Calculated properties

r2SCAN run on trigonal ZnTc2Zr3(11-20) surface in P-3m1 finished: WF = 4.1 eV
r²SCAN+rVV10 run on monoclinic LaBaF5 in C2/c finished: magnetic moment = 0.0 μB per atom
r2SCAN run on rhombohedral Ti3Cu3S8(01-18) surface in R-3m finished: surface energy γ = 0.5 J m⁻²
r2SCAN run on cubic Ti3ZrN in Pm-3m finished: crystal density = 5.43 g cm⁻³, formation energy with respect to competing phases = 137 meV per atom, cohesive energy E_c = 5.66 eV per atom, density of states at the Fermi level = 0.85 per eV per atom
r2SCAN run on ScOs2Si2 in I4/mmm, (001) surface finished: WF = 3.1 eV
diffusion Monte Carlo on cohesion (with LDA's fixed nodes, against r²SCAN) run on trigonal Sr2BaO3 in P-3m1 finished: DMC correction to E_coh = -0.10 eV per atom
r2SCAN run on Fe2TiAl in Fm-3m, (311) surface finished: surface energy γ = 2.2 J m⁻²
r²SCAN+rVV10 run on cubic elpasolite YNaCs2F6(210) surface finished: surface energy γ = 0.5 J m⁻²
r2SCAN run on tetragonal Al3FeSc4 in P4/mmm finished: bulk modulus B = 81 GPa
r2SCAN run on tetragonal Pt7MnGe2 in I4/mmm finished: formation enthalpy = -0.5 eV per atom
r²SCAN+rVV10 run on Cs2LiYBr6 in Fm-3m finished: formation enthalpy = -2.1 eV per atom
r2SCAN run on Zn2Ti Laves phase finished: formation enthalpy = -0.3 eV per atom
HSE06 run on tetragonal ZnLi6O4 in P4_2/nmc finished: calculated band gap = 5.5 eV
r2SCAN run on orthorhombic Mo2Zn3O9 in Cmcm, spin-paired calculation finished: crystal density = 4.25 g cm⁻³, cohesive energy E_c = 4.87 eV per atom
AFQMC on the volume (with the RPA's size correction) run on clinopyroxene MgGeO3 finished: bulk modulus K calculated with AFQMC = 118.4 GPa, AFQMC atomic volume = 10.89 Å^3/atom, volume correction ΔV/V from AFQMC = 0.2 % [experiment: bulk modulus 131 GPa (high-clinoenstatite, elastic wave velocity), volume 10.88 Å³/atom (293 K, diffraction)]
r²SCAN+U run on monoclinic Fe7Li5O12 in P2/m finished: volume = 9 Å^3/atom